## orthorhombic CuInAl [Amm2, no. 38], Hg on the In site (Hg_In) (next to 9 Al, 4 Cu and 2 In), 25% Hg-doped
DFT (PBE) results
cell parameter a: 9.080 Å
length of lattice vector b: 5.158 Å
c-axis lattice parameter: 9.007 Å
average bond length at the dopant site (15 nearest neighbors): 3.087 Å
relative change in volume per atom: -0.017 %

## orthorhombic ZrHf2Nb2N5 [Imm2, no. 44]
PET-MAD-S 1.6 (machine-learned potential) results
mean atomic volume: 11.5 Å3/atom

## Fe3PtNi2 [Cmmm]
SevenNet-0 (machine-learned potential) results
Hill-averaged shear modulus G_H: 53.13 GPa
E_Hill: 143.4 GPa
Hill-averaged Poisson ratio: 0.349
speed of sound (longitudinal, polycrystalline): 4.551 km s⁻¹
transverse wave speed c_T in a polycrystalline solid: 2.189 km s⁻¹
Debye temperature (elastic): 320.2 K

## cubic Li2S, Cl on the S site (Cl_S), 5% Cl-doped
DFT (r2SCAN) results
remark: doubtful
net spin magnetization integrated over the cell: 0.000 μB
maximum site-projected spin moment: 0.000 μB

## GaN
DFT (PBE) results
cell parameter a: 3.221 Å
c-axis lattice parameter: 5.247 Å
expt.: a = 3.189, c = 5.182 Å (hexagonal, 300 K)

## SnSb2Te4 [R-3m], sheet, 2 layers
TPSS results
theoretical band gap E_g: 0.38 eV

## tetragonal La2WO6 [I-42m, no. 121]
PET-MAD-S 1.6 (machine-learned potential) results
mean atomic volume: 16.6 Å3/atom
expt.: La2WO6 (Pmn21): volume 15.04 Å³/atom (298 K, diffraction)

## monoclinic KAg3Se2 [C2/m, no. 12]
DFT (PBE) results
shortest nearest-neighbor distance: 2.625 Å

## cubic C [Ia-3, no. 206], Al substitutional (Al_C), 1-in-32 replacement
DFT (LDA) results
net spin magnetization integrated over the cell: 0.912 μB
maximum site-projected spin moment: 0.166 μB

## beta-MoSi2(0001) slab [P6_222, no. 180], film thickness 13.1 Å
DFT (PBEsol) results
average distance from each atom to its closest neighbor: 2.499 Å
distance between the top and bottom atomic planes of the slab: 11.01 Å
shortest nearest-neighbor distance: 2.437 Å

## HfSSe, sheet
RPBE results
E_vac − E_CBM: 4.85 eV

## rhombohedral SiC(11-20) slab [R3m, no. 160], film thickness 6.2 Å
revPBE results
remark: doubtful: it includes the strain energy of another functional's geometry
γ_surf: 2.68 J m-2
expt.: SiC (hexagonal, P63mc): mean surface energy 3 J/m²

## rhombohedral AgCoO2 [R-3m, no. 166]
DFT (r2SCAN) results
theoretical band gap E_g: 1.04 eV

## B4N3As [P3m1], C substituting for N (site 2 of 3), 8.33% C
DFT (LDA) results
DOS near E_F (about ±0.4 eV): 0.045 states/eV per atom

## tetragonal Sr2TiSnO6(100) slab [I4/m, no. 87], film thickness 8.5 Å
DFT (PBEsol) results
E_vac − E_VBM: 5.88 eV

## rhombohedral GaTe [R3m, no. 160], sheet, 2 ML
DFT (LDA) results
cleaving energy: 0.17 J m-2

## orthorhombic BaZrTe6 [Amm2, no. 38], neutral missing Te atom (v_Te) (site 1 of 6), 32 atoms per supercell, pure elements as reference
SevenNet-0 (machine-learned potential) results
remark: doubtful: it includes the strain energy of another functional's geometry
formation enthalpy: -0.11 eV

## orthorhombic ordered PbSe0.5Te0.5(110) slab [Pmc2_1, no. 26], film thickness 15.9 Å
DFT (PBE) results
E_vac − E_VBM: 4.48 eV

## HfZrSe4 [C2/m], sheet, 1 layer
r2SCAN+D3(BJ) results
directional harmonic mean hole mass ⟨1/m_h*⟩⁻¹: 0.197 m_e

## Li2TaNbO6 [R3]
DFT (r2SCAN) results
mean atomic volume: 10.5 Å3/atom

## tetragonal V5S4 [I4/m, no. 87]
AM05 results
theoretical band gap E_g: 0.00 eV

## Co3Ag [I4/mmm], (100) surface, 5.5 Å film
MACE-MPA-0 (machine-learned potential) results
γ_surf: 1.76 J m-2

## moncheite (PtTe2), I on the Te site (I_Te), 1-in-18 replacement
rSCAN results
remark: doubtful: it includes the strain energy of another functional's geometry
ΔE_sub: 0.50 eV

## trigonal Se [P3_121, no. 152], neutral lattice vacancy (v_Se), 27 atoms per supercell, pure elements as reference
revPBE results
remark: doubtful: it includes the strain energy of another functional's geometry
formation enthalpy: 0.94 eV

## CaMg2, (10-10) film, thickness ≈ 11 Å, Sr substituted for the outermost Ca
DFT (PBEsol) results
average distance from each atom to its closest neighbor: 3.211 Å
thickness between the outermost atoms: 9.364 Å
nearest-neighbour distance from a substitution site to the rest of the slab: 3.541 Å

## triclinic H2Zn4AsPO10 [P1, no. 1]
MACE-MPA-0 (machine-learned potential) results
Hill-averaged shear modulus G_H: 27.38 GPa
E_Hill: 70.50 GPa
ω_max(Γ) of the simulation cell: 3494 cm⁻¹
formation energy referenced to the P-1 phases of HZn2PO5 and HZn2AsO5: 0.923 meV/atom
Hill-averaged Poisson ratio: 0.287
speed of sound (longitudinal, polycrystalline): 4.718 km s⁻¹

## Ag3LiCd2 [P-3m1]
PBE+D3(BJ) results
remark: doubtful: it includes the strain energy of another functional's geometry
E_f: -0.15 eV per atom

## cubic TiPtSi [F-43m, no. 216]
HSEsol results
theoretical E_g^dir: 2.613 eV

## hexagonal ordered Ta0.5Nb0.5C(11-20) slab [P-6m2, no. 187], film thickness 9.1 Å
DFT (PBE) results
vacuum work function: 3.90 eV

## LiAlPI [R3m], (11-20) surface, 6.3 Å film
WC results
remark: doubtful: it includes the strain energy of another functional's geometry
γ_surf: -0.21 J m-2

## monoclinic ordered Hf0.5Zr0.25Ti0.25O2 [Pm, no. 6], Cl on the O site (Cl_O) (site 1 of 8), 1-in-16 replacement
DFT (PBE) results
remark: doubtful
ΔE_sub: 4.02 eV

## PdNiSi2 [P21], (100) surface, 9.0 Å film
DFT (PBEsol) results
DOS near E_F (about ±0.2 eV): 0.342 states/eV per atom